Within LDA+SOC, HfNb$_{2}$Te$_{6}$ (space group P$\bar{3}$1m) is found to have a mean density of states in a window of roughly ±0.2 eV centred on E$_{F}$ of 0.667 states/eV per atom.
Within rSCAN, AlAs$_{2}$In$_{2}$N (space group P3m1) is found to have a mean density of states in a window of roughly ±0.2 eV centred on E$_{F}$ of 0.083 states/eV per atom.
C$_{2}$N$_{2}$NbTi$_{3}$ (space group Pmm2) was studied in r²SCAN, where its mean density of states in a window of roughly ±0.2 eV centred on E$_{F}$ equals 0.346 states/eV per atom, its near-E$_{F}$ spin polarization equals 3.99 % and its max. atomic spin moment m$_{s}$ equals 0.529 Bohr magnetons.
Within r²SCAN, Ir4GeSi (space group P4mm) is found to have a mean density of states in a window of roughly ±0.2 eV centred on E$_{F}$ of 0.994 states/eV per atom, a Drude plasma energy ħω_p averaged over directions of 3.194 eV, an ab-plane unscreened plasma frequency of 3.089 eV, a c-axis unscreened plasma energy of 3.394 eV, a direction-averaged ρλ of 12.46 10⁻¹⁶ Ω m² and an ab-plane ρ × λ of 12.57 10⁻¹⁶ Ω m².
AuIn$_{2}$Pd (space group P$\bar{3}$m1) (-1.5% isotropic strain within the (0001) plane) was studied in LDA, where its mean density of states in a window of roughly ±0.2 eV centred on E$_{F}$ equals 0.459 states/eV per atom, its Fermi-surface average of v$_{F}$ equals 8.496 10⁵ m/s, its strain-induced change in total energy equals 4.867 meV/atom and its mean in-plane stress (negative in compression) equals -2.187 GPa.
Within GGA-PBEsol, Ag$_{2}$Pd$_{3}$Sn$_{2}$ (space group R3m) is found to have a mean density of states in a window of roughly ±0.2 eV centred on E$_{F}$ of 0.311 states/eV per atom, a shear modulus (VRH average) of 28.55 GPa, a modulus of elasticity (Hill average) of 79.72 GPa, a C$_{11}$ of 177.4 GPa, a C$_{12}$ of 127.2 GPa and a C$_{13}$ of 91.21 GPa.
Experimentally, unstrained AlCo2Nb (Fm-3m) has an ordered moment of 0.67 μB (for Co). Within LDA, L21 AlCo$_{2}$Nb (shear strain of +4.5% between the [001] and [110] directions) is found to have a mean density of states in a window of roughly ±0.2 eV centred on E$_{F}$ of 0.772 states/eV per atom, a Fermi-surface average of v$_{F}$ of 2.198 10⁵ m/s, a near-E$_{F}$ spin polarization of 0.63 % and a max. atomic spin moment m$_{s}$ of 0.826 Bohr magnetons.
IrPtW$_{2}$ (space group P4/mmm) was studied in GGA-PBEsol, where its mean density of states in a window of roughly ±0.2 eV centred on E$_{F}$ equals 0.509 states/eV per atom, its Fermi-surface average of v$_{F}$ equals 5.416 10⁵ m/s, its shear modulus (VRH average) equals 198.8 GPa, its modulus of elasticity (Hill average) equals 501.2 GPa, its C$_{11}$ equals 510.9 GPa and its C$_{12}$ equals 315.4 GPa.
AgMgO$_{6}$Se$_{2}$ (space group C2/m) (uniaxially strained by +1.2% along [100]) was studied in optB86b-vdW, where its mean density of states in a window of roughly ±0.2 eV centred on E$_{F}$ equals 0.245 states/eV per atom.
Cu$_{3}$InMg$_{2}$ (space group Cmmm) was studied in GGA-PBEsol, where its mean density of states in a window of roughly ±0.2 eV centred on E$_{F}$ equals 0.219 states/eV per atom.
Within r²SCAN, CrMn2Ni (space group Fm-3m) (+2.4% biaxial strain in the (001) plane) is found to have a mean density of states in a window of roughly ±0.2 eV centred on E$_{F}$ of 0.452 states/eV per atom, a Fermi-surface average of v$_{F}$ of 2.047 10⁵ m/s, a near-E$_{F}$ spin polarization of 77.13 %, a max. atomic spin moment m$_{s}$ of 3.907 Bohr magnetons, a strain-induced change in total energy of 0.001 meV/atom and a mean in-plane stress (negative in compression) of 0.029 GPa.
Within AM05, Ag$_{4}$BaLa (space group F$\bar{4}$3m) is found to have a mean density of states in a window of roughly ±0.2 eV centred on E$_{F}$ of 0.936 states/eV per atom.
Within LDA, GeInTe$_{2}$ (space group R$\bar{3}$m) is found to have a mean density of states in a window of roughly ±0.2 eV centred on E$_{F}$ of 0.421 states/eV per atom and a Fermi-surface average of v$_{F}$ of 7.433 10⁵ m/s.
Within r²SCAN, Mo$_{3}$Ru (space group Immm) is found to have a mean density of states in a window of roughly ±0.2 eV centred on E$_{F}$ of 0.887 states/eV per atom and a Fermi-surface average of v$_{F}$ of 4.478 10⁵ m/s.
Within r²SCAN, CuTa$_{3}$ (space group P4/mmm) is found to have a mean density of states in a window of roughly ±0.2 eV centred on E$_{F}$ of 0.891 states/eV per atom and a Fermi-surface average of v$_{F}$ of 3.646 10⁵ m/s.
TiW2Sn (space group Ama2) was studied in HSE03, where its mean density of states in a window of roughly ±0.2 eV centred on E$_{F}$ equals 0.234 states/eV per atom.
Pb5C2Ge3 (space group R3m) (at 4 GPa) was studied in HSE, where its mean density of states in a window of roughly ±0.2 eV centred on E$_{F}$ equals 0.149 states/eV per atom.
Within LDA, InPt$_{5}$ (space group P$\bar{6}$2m) is found to have a mean density of states in a window of roughly ±0.2 eV centred on E$_{F}$ of 1.038 states/eV per atom.
Within HISS, Al$_{4}$CuIr$_{2}$ (space group R$\bar{3}$m) (shear strain of +2.25% between the [1$\bar{1}$00] and [11$\bar{2}$0] directions) is found to have a mean density of states in a window of roughly ±0.2 eV centred on E$_{F}$ of 0.153 states/eV per atom, a strain-induced change in total energy of 2.293 meV/atom and a shear stress τ of 2.196 GPa.
Co$_{2}$FeGa (space group Fm$\bar{3}$m) ((001) in-plane biaxial strain of +2.4%, no out-of-plane cell relaxation) was studied in r²SCAN, where its mean density of states in a window of roughly ±0.2 eV centred on E$_{F}$ equals 0.537 states/eV per atom, its Fermi-surface average of v$_{F}$ equals 4.008 10⁵ m/s, its near-E$_{F}$ spin polarization equals -32.28 %, its max. atomic spin moment m$_{s}$ equals 3.007 Bohr magnetons, its strain-induced change in total energy equals 16.95 meV/atom and its mean in-plane stress (negative in compression) equals 9.005 GPa.
AlC$_{2}$MgV$_{4}$ (space group P$\bar{6}$m2) was studied in r²SCAN, where its mean density of states in a window of roughly ±0.2 eV centred on E$_{F}$ equals 0.596 states/eV per atom.
MoNb$_{2}$V (space group P4/mmm) was studied in GGA-PBEsol, where its mean density of states in a window of roughly ±0.2 eV centred on E$_{F}$ equals 1.165 states/eV per atom, its Fermi-surface average of v$_{F}$ equals 4.660 10⁵ m/s, its shear modulus (VRH average) equals 42.36 GPa, its modulus of elasticity (Hill average) equals 119.0 GPa, its C$_{11}$ equals 324.6 GPa and its C$_{12}$ equals 146.6 GPa.
WC-type NNb (shear strain of +4.5% between the [11$\bar{2}$0] and [1$\bar{1}$00] directions) was studied in GGA-PBEsol, where its mean density of states in a window of roughly ±0.2 eV centred on E$_{F}$ equals 0.108 states/eV per atom, its direction-averaged ρλ equals 51.62 10⁻¹⁶ Ω m², its strain-induced change in total energy equals 12.79 meV/atom and its shear stress τ equals 8.773 GPa.
Within MS-B86bl, AlCr$_{2}$Mn$_{3}$ (space group P4/mmm) (+3% isotropic strain within the (001) plane) is found to have a mean density of states in a window of roughly ±0.2 eV centred on E$_{F}$ of 0.421 states/eV per atom, a strain-induced change in total energy of 24.61 meV/atom and a mean in-plane stress (negative in compression) of 11.65 GPa.